First-principles data

## Li3BN2 in P42/mnm, no. 136
r²SCAN results
ρ: 1.78 g/cm³
E_compound − E_competing phases: -200 meV per atom
cohesive energy Ec: 4.37 eV per atom
experiment: Li3BN2 (α, tetragonal, P42212): density = 1.747 g/cm³ (calculated from X-ray cell)

## Ba8P5H in I-4, no. 82
the RPA on formation and cohesion (on r2SCAN's orbitals) results
RPA atomization energy per atom: 3.53 eV per atom
formation energy in the random phase approximation: -1.15 eV per atom

## SrAgAs in P63/mmc
r²SCAN results
V/N: 24.9 Å³ per atom
experiment: volume = 24.55 Å³/atom (diffraction)

## Mg2Pt4Si3 in Cmce, no. 64
r²SCAN results
V/N: 15.6 Å³ per atom

## Sc3CoO in Cmcm, no. 63, spin polarization neglected
r²SCAN results
bulk modulus B0: 120 GPa

## SrLaTe2 in R-3m, no. 166
r²SCAN results
enthalpy of formation: -1.90 eV per atom

## Li2NiSiO4 in Pmn21, no. 31
r2SCAN+U results
enthalpy of formation: -2.38 eV per atom

## Ti5MoN6 in C2/m, no. 12
r²SCAN results
ρ: 6.07 g/cm³
E_compound − E_competing phases: 34 meV per atom
cohesive energy Ec: 6.49 eV per atom
electronic density of states at the Fermi level N(EF): 0.44 per eV per atom

## CaGeN(13-1) surface in C2/m, no. 12
r²SCAN results
E_surf: 0.51 J/m2

## Mn2RuGe in F-43m, no. 216
r²SCAN results
magnetic moment: 0.00 Bohr magnetons per atom

## Na3BeH5 in I4/mcm, no. 140
r2SCAN+rVV10 results
modulus of rigidity (G): 20 GPa
Young's modulus: 50 GPa

## AgTe5 in Cmcm, no. 63
r2SCAN+rVV10 results
magnetic moment: 0.00 Bohr magnetons per atom

## Ba4Y2Fe2O11 in Pmc21, no. 26
r²SCAN results
V/N: 15.7 Å³ per atom
experiment: volume = 15.66 Å³/atom (diffraction)

## β-ZrNCl
r2SCAN+rVV10 results
magnetic moment: 0.00 Bohr magnetons per atom

## TaVNi(100) surface in Amm2, no. 38, spin polarization neglected
r²SCAN results
E_surf: 2.73 J/m2

## GdTaC2 in R-3m, no. 166
r²SCAN results
modulus of rigidity (G): 156 GPa
Young's modulus: 376 GPa

## BaLaF5 in C2/c
G0W0@r2SCAN (with r2SCAN's spin-orbit coupling added) results
calculated direct QP gap (G₀W₀+SOC): 11.41 eV
calculated G₀W₀+SOC gap difference Eg(direct) − Eg(fundamental): 0.00 eV

## Mn3Co4Al in Im-3m, no. 229
r²SCAN results
V/N: 11.4 Å³ per atom

## TiCoBi(210) surface in F-43m, no. 216, spin polarization neglected
PBEsol results
E_surf: 1.82 J/m2

## augelite (Al2(PO4)(OH)3)
the RPA on formation and cohesion (on r2SCAN's orbitals) results
RPA atomization energy per atom: 4.98 eV per atom
formation energy in the random phase approximation: -2.37 eV per atom

## CeNiGa2 in Cmmm
r²SCAN results
V/N: 18.9 Å³ per atom

## hexagonal FeGe in P6/mmm
r²SCAN results
calculated VBM–CBM gap: 0.00 eV
experiment: band gap = 0 eV (hexagonal kagome (CoSn type), metallic, no gap)

## Ti4C3Bi(0001) surface in R-3m, no. 166
r²SCAN results
E_surf: 0.29 J/m2

## Hf3GeO8 in I-42m, no. 121
HSE06 results
calculated VBM–CBM gap: 6.37 eV